First-principles data

| crystal | system | measured | functional | ionization potential (IP) [eV] |
|---|---|---|---|---|
| cadmoselite (CdSe) | (101̄0) slab, 14.9 Å thick film | CdSe (P63mc): ionisation energy 6.62 eV (photoemission) | PBE | 5.6 |